Computed values

zinc-blende CdTe by HSE06 => calculated least direct gap 1.52 eV, calculated band gap with spin-orbit coupling 1.22 eV [measured: band gap 1.5 eV (bulk), band gap 1.56 eV (zincblende, 300 K)]
Na<sub>3</sub>ZrNbSi<sub>3</sub>O<sub>12</sub> [Cc] by HSE06 => calculated least direct gap 4.75 eV
Zn5Se4S [R3m] by r2SCAN+rVV10 => calculated least direct gap 1.90 eV [measured: ZnS0.2Se0.8 (P63mc): band gap 2.84 eV (nanostructure, UV-vis absorption edge)]
TlZnF3 [Pm-3m] by HSE06 => calculated least direct gap 5.24 eV, calculated band gap with spin-orbit coupling 4.93 eV, density 7.54 g/cm³, energy above competing phases 2 meV/atom
InGaSnO<sub>5</sub> [Pnma] by HSE06 => calculated least direct gap 3.17 eV, density 6.15 g/cm³, energy above competing phases 102 meV/atom
stannite-type Cu<sub>2</sub>ZnSnS<sub>4</sub> by r2SCANh => calculated least direct gap 1.06 eV, density 4.60 g/cm³ [measured: density 4.54 g/cm³ (kesterite, powder, measured density, not X-ray, direct density measurement)]
weberite-type Ag<sub>2</sub>MgGaF<sub>7</sub> by HSE06 => calculated least direct gap 3.86 eV
BaLaCuSe<sub>3</sub> [Pnma] by HSE06 => calculated least direct gap 1.98 eV
YHSe [P-6m2] by HSE06 => calculated least direct gap 2.74 eV
beta-BaB<sub>4</sub>O<sub>7</sub> by HSE06 => calculated least direct gap 8.54 eV
TbInGe2O7 [C2] by HSE06 (remark: 4f levels left out) => calculated least direct gap 4.71 eV
Sm<sub>2</sub>Hf<sub>2</sub>O<sub>7</sub> pyrochlore by HSE06 (remark: 4f levels left out) => calculated least direct gap 5.24 eV, calculated band gap with spin-orbit coupling 5.15 eV
MnSn<sub>2</sub>O<sub>6</sub> [P4<sub>2</sub>/mnm] by HSE06 => calculated least direct gap 3.04 eV, density 6.50 g/cm³, energy above competing phases 42 meV/atom
Sr<sub>3</sub>Sn<sub>2</sub>O<sub>7</sub> [Cmcm] by HSE06 => calculated least direct gap 4.26 eV, density 5.99 g/cm³, energy above competing phases 2 meV/atom
CaPb3Te4 [R-3m] by HSE06 => calculated least direct gap 1.44 eV
AgZn<sub>3</sub>GaS<sub>5</sub> [P1] by HSE06 => calculated least direct gap 2.86 eV, calculated band gap with spin-orbit coupling 2.85 eV
LaAg(CO<sub>3</sub>)<sub>2</sub> [Pmc2<sub>1</sub>] by HSE06 => calculated least direct gap 4.29 eV, calculated band gap with spin-orbit coupling 4.26 eV
Cu2GeTeS2 [Imm2] by HSE06 => calculated least direct gap 1.23 eV
In2SiSe [I-42d] by HSE06 => calculated least direct gap 1.06 eV, calculated band gap with spin-orbit coupling 0.99 eV
V<sub>3</sub>SeCl<sub>7</sub> [P6<sub>3</sub>mc] by HSE06 => calculated least direct gap 2.24 eV, calculated band gap with spin-orbit coupling 2.24 eV
Ag2MgSiTe4 [I-42m, No. 121] by HSE06 => calculated least direct gap 1.43 eV, calculated band gap with spin-orbit coupling 1.20 eV
chalcopyrite LiGaSe<sub>2</sub> by HSE06 => calculated least direct gap 3.17 eV, calculated band gap with spin-orbit coupling 3.07 eV [measured: band gap 3.4 eV (powder, optical band gap)]
hexagonal FeInO<sub>3</sub> by HSEsol => calculated least direct gap 3.02 eV, density 6.34 g/cm³, energy above competing phases 13 meV/atom
CaMg2As2 [P-3m1] by HSE06 => calculated least direct gap 2.42 eV, calculated band gap with spin-orbit coupling 1.84 eV
Rb10O3Br4 [I4/mmm] by HSE06 => calculated least direct gap 1.68 eV
AgZn<sub>2</sub>BO<sub>4</sub> [I-42m] by HSE06 => calculated least direct gap 3.10 eV
Ag<sub>2</sub>HgGeTe<sub>2</sub>S<sub>2</sub> [C2] by HSE06 => calculated least direct gap 1.12 eV
La<sub>3</sub>Ga<sub>5</sub>ZrO<sub>14</sub> [P321] by HSE06 => calculated least direct gap 5.68 eV
Ge<sub>3</sub>Sb<sub>2</sub>O<sub>9</sub> [P6<sub>3</sub>/m] by HSE06 => calculated least direct gap 4.81 eV
SrZrGeO<sub>5</sub> [C2/c] by HSE06 => calculated least direct gap 5.50 eV, calculated band gap with spin-orbit coupling 5.50 eV, density 4.86 g/cm³, energy above competing phases -10 meV/atom
olivine Er<sub>2</sub>ZnS<sub>4</sub> by HSE06 (remark: 4f levels left out) => calculated least direct gap 3.33 eV, calculated band gap with spin-orbit coupling 3.28 eV
MgHgCd2S4 [Pmn21] by HSE06 => calculated least direct gap 2.31 eV